First-principles data

Task: estimate the r2SCAN result for Au1 Ir1 in P-6m2.
Answer: net magnetic moment 0.29 μB/atom

Q: What does r2SCAN give for delta-TiCu in P4/mmm?
A: The formation energy is -0.04 eV/atom.
In the lab, TiCu (P4/nmm) shows a formation enthalpy of -22.2 kJ/mol (powder, calorimetry).

Q: What does RPBE give for c-boron nitride (biaxially strained by +2% in the (111) plane, cell otherwise fixed)?
A: The hole mass (harmonic mean over directions) is 0.526 m_e.

Task: estimate the r2SCAN result for lanthanum nickel borocarbide (LaNi2B2C) in I4/mmm.
Answer: density of states within about 0.2 eV of the Fermi level 0.355 states/eV per atom

Q: What does LDA give for AlB2-type yttrium diboride?
A: The elastic constant C13 is 93.98 GPa, the elastic constant C33 is 368.8 GPa, the elastic constant C44 is 180.4 GPa, the Poisson's ratio (Hill average) is 0.148, the longitudinal speed of sound in a polycrystal is 8.741 km/s and the transverse speed of sound in a polycrystal is 5.617 km/s.

Task: estimate the r2SCAN result for La1 Zn3 in Pm-3m (remark: without LO-TO splitting).
Answer: highest zone-center phonon frequency 149 cm-1

Q: What does PBEsol give for fluorite-type lanthanum dihydride (biaxial ε_∥ = +3%, (001) plane)?
A: The resistivity times mean free path, ρλ (in the basal plane) is 17.83 10⁻¹⁶ Ω m², the resistivity times mean free path, ρλ (along c) is 15.69 10⁻¹⁶ Ω m², the energy relative to the unstrained cell is 6.372 meV/atom and the mean in-plane stress, positive in tension is 2.420 GPa.

Task: estimate the LDA result for Co2 Si2 Zr1 in I4/mmm (under 15 GPa).
Answer: volume 12.1 Å³/atom

Q: What does LDA (VWN) give for lithium antimonide (Li3Sb) in Fm-3m?
A: The hole mass (harmonic mean over directions) is 0.283 m_e.

Task: estimate the PBEsol result for C2 Hf1 Si1 in R3m (-1% axial strain in the [0001] direction) (remark: doubtful).
Answer: mean electron effective mass 0.46 m_e

Q: What does r2SCAN give for LiPd in P-6m2?
A: The resistivity times mean free path, ρλ (in the basal plane) is 9.273 10⁻¹⁶ Ω m² and the resistivity times mean free path, ρλ (along c) is 34.86 10⁻¹⁶ Ω m².

Task: estimate the PET-OMAD-S (machine-learned potential) result for Hf3 N4 Ti1 in Pm-3m.
Answer: volume 10.9 Å³/atom

Task: estimate the r2SCAN+D3(BJ) result for GaAlO3 in R3m.
Answer: volume 10.0 Å³/atom

Task: estimate the r2SCAN result for TiCuAl2 in P4/mmm.
Answer: formation energy -0.42 eV/atom

Q: What does PBEsol give for ZnSiN2 in R3m (-3% biaxial strain in the (0001) plane)?
A: The strain normal to the (0001) plane is 1.608 %.

Task: estimate the SevenNet-0 (machine-learned potential) result for B2 Hf1 V1 in P4/mmm.
Answer: volume 12.3 Å³/atom